{"compound": "ruthenium copper phosphide RuCuP", "space_group": "F4̄3m", "method": "HSE06", "atomic volume [Å³ per atom]": 13.3}
{"compound": "β-W-type Nb₃In", "system": "pressure: 3 GPa", "method": "r2SCAN", "atomic volume [Å³ per atom]": 18.4, "measured": "Nb3In (Pm-3n) at ambient pressure: volume 18.64 Å³/atom (diffraction)"}
{"compound": "rubidium sodium phosphide Rb₂NaP", "space_group": "P6₃/mmc", "system": "+0.75% (0001) biaxial strain", "method": "PBEsol", "atomic volume [Å³ per atom]": 33.2}
{"compound": "ScCo₂Pb intermetallic", "space_group": "Fm3̄m", "method": "r2SCAN", "atomic volume [Å³ per atom]": 15.6}
{"compound": "Cs₂MoOBr₅", "space_group": "I4mm", "system": "-1.5% (001) biaxial strain", "method": "HSE06", "atomic volume [Å³ per atom]": 35.6}
{"compound": "Sr₂CdBi₂ intermetallic", "space_group": "Cmc2₁", "method": "SevenNet-l3i5+D3(BJ) (machine-learned potential)", "remark": "doubtful: it relaxed to a cell whose proportions differ from the given one's by over 8%", "atomic volume [Å³ per atom]": 33.5}
{"compound": "Sc₃Ru₂Cd intermetallic", "space_group": "P4/mmm", "method": "SG4", "atomic volume [Å³ per atom]": 17.8}
{"compound": "AgInSe2", "space_group": "Pmn21", "method": "r2SCAN", "atomic volume [Å³ per atom]": 28.4, "measured": "AgInSe2 (I-42d): volume 27.00 Å³/atom (diffraction)"}
{"compound": "ordered Hg₀.₅Zn₀.₅Se₀.₆₂₅S₀.₃₇₅", "space_group": "P1", "method": "HSE06", "atomic volume [Å³ per atom]": 24.8}
{"compound": "half-Heusler HfPtGe", "system": "pressure: 15 GPa", "method": "PBEsol", "atomic volume [Å³ per atom]": 17.5}
{"compound": "ordered Ta₀.₇₅Nb₀.₂₅", "space_group": "Fm3̄m", "method": "AM05+SOC", "atomic volume [Å³ per atom]": 17.5}
{"compound": "Pd2Ag2Zn", "space_group": "I4/mmm", "method": "LDA", "atomic volume [Å³ per atom]": 14.5}
{"compound": "VCu intermetallic", "space_group": "P4/mmm", "method": "PBEsol", "atomic volume [Å³ per atom]": 12.2}
{"compound": "MgGeSe2", "space_group": "P-3m1", "method": "SCAN", "atomic volume [Å³ per atom]": 21.9}
{"compound": "zinc oxide ZnO", "system": "+1.6% (101̄0) biaxial strain", "method": "Tersoff (force field)", "atomic volume [Å³ per atom]": 12.0, "measured": "unstrained ZnO (P63mc): volume 11.90 Å³/atom (293 K, diffraction)"}
{"compound": "ordered GaTe₀.₅S₀.₅", "space_group": "R3m", "system": "pressure: 4 GPa", "method": "HSE06+D3(BJ)", "atomic volume [Å³ per atom]": 22.7}
{"compound": "VTeSe", "space_group": "P2/m", "method": "HSE06+D3(BJ)", "atomic volume [Å³ per atom]": 21.3}
{"compound": "InGa4Al3P8", "space_group": "R3m", "method": "r2SCAN", "atomic volume [Å³ per atom]": 21.0}
{"compound": "PdGeS₂Se", "space_group": "C2/m", "method": "optB88-vdW", "atomic volume [Å³ per atom]": 23.0}
{"compound": "ordered Mg₀.₅Zn₀.₅SiN₂", "space_group": "I4̄", "method": "PBEsol", "atomic volume [Å³ per atom]": 10.4}
{"compound": "ordered Mg₀.₂₅Zn₀.₅Cd₀.₂₅Te", "space_group": "Pm", "method": "PET-MAD-S 1.6 (machine-learned potential)", "atomic volume [Å³ per atom]": 31.3}
{"compound": "scandium lithium antimonide ScLi₂Sb", "space_group": "P4/mmm", "method": "PET-OMAD-S (machine-learned potential)", "atomic volume [Å³ per atom]": 19.6}
{"compound": "sodium lanthanum hafnium oxide NaLaHf₂O₆", "space_group": "R3", "method": "HSE06", "atomic volume [Å³ per atom]": 13.3}
{"compound": "Mg3NSb", "space_group": "Pm-3m", "method": "r2SCAN", "atomic volume [Å³ per atom]": 16.3}